Simulation summary

- Br9 Cs3 W2 (space group R3m): r2SCAN calculated direct gap E_g^dir 1.91 eV
- Ba1 Hg1 Se2 (space group Pmc2_1): r2SCAN+rVV10 volume 31 Å³/atom [lab value: volume 30.76 Å³/atom (153 K, diffraction)]
- Ga1 Pa1 Rh2 (space group Fm-3m): r2SCAN enthalpy of formation -0.7 eV/atom
- beta-cristobalite-type GeO2 (space group I-42d): PBE volume 17 Å³/atom [lab value: GeO2 (P42/mnm): volume 9.26 Å³/atom (diffraction)]
- pyrite-type RuTe2: PBEsol D_calc 9.13 g/cm^3, D(E_F) 0.04 per eV per atom [lab value: density 9.066 g/cm³ (pyrite)]
- Co2 Ga1 La1 (space group Pmma): PBE volume 18 Å³/atom
- Cs3Mg2F7 (space group I4/mmm): HSE06 calculated direct gap E_g^dir 8.53 eV, D_calc 4.65 g/cm^3, ΔE vs. competing phases 39 meV/atom
- α-GaAsO4: HSE06 calculated E_gap 5.4 eV
- Mo1 Se1 Te1 (space group P2_1/m): r2SCAN+D4 D_calc 6.96 g/cm^3, ΔE vs. competing phases 21 meV/atom, D(E_F) 0.26 per eV per atom
- Sr2I3 (space group P63mc): HSE06 bandgap calculated with the HSE06 hybrid functional 1.14 eV
- Gd1 Ge1 Sc1 (space group I4/mmm): r2SCAN D_calc 6.45 g/cm^3, ΔE vs. competing phases -47 meV/atom, E_coh per atom 4.82 eV/atom, D(E_F) 0.44 per eV per atom
- Cs1 Cu2 I3 (space group I-4): r2SCAN+rVV10 volume 36 Å³/atom [lab value: Cs1 Cu2 I3 (Cmcm): volume 34.94 Å³/atom (diffraction)]
- B2 C2 Li1 O12 V3 (space group P-1): r2SCAN calculated E_gap 0.3 eV
- Fe1 Ga1 (space group P4/mmm): r2SCAN volume 13 Å³/atom [lab value: Fe1 Ga1 (R-3m): volume 13.33 Å³/atom (diffraction)]
- P1 S3 V1 (space group Cmc2_1): r2SCAN D_calc 2.91 g/cm^3, ΔE vs. competing phases -42 meV/atom, E_coh per atom 4.17 eV/atom
- As1 Rh1 S1 (space group F-43m): r2SCAN magnetic moment per atom 0.0 μB/atom
- Br2 Cl3 Cs1 Mn1 (space group Imma): r2SCAN+rVV10 magnetic moment per atom 0.0 μB/atom
- KO3 (space group I4/mcm): r2SCAN+rVV10 volume 16 Å³/atom [lab value: volume 16.64 Å³/atom (253 K, diffraction)]
- double perovskite Ba2ScTaO6 (space group Fm-3m): HSE06 calculated E_gap 4.7 eV [lab value: band gap 4.66 eV (powder, diffuse reflectance)]
- Hf1 Ta1 Te1 (space group P4/nmm): PBE magnetic moment per atom 0.0 μB/atom
- Lu2HfN3Br (space group R-3m): r2SCAN+rVV10 enthalpy of formation -2.0 eV/atom
- Al2 Lu1 O6 Y1 (space group P2_1/m): r2SCAN magnetic moment per atom 0.0 μB/atom
- Cs1 Mg1 Sb1 (space group P4/nmm): r2SCANh magnetic moment per atom 0.0 μB/atom
- Ca2Cr2Ge2C (space group I4/mmm): r2SCAN+rVV10 D_calc 4.62 g/cm^3, ΔE vs. competing phases 42 meV/atom, E_coh per atom 4.38 eV/atom, D(E_F) 0.41 per eV per atom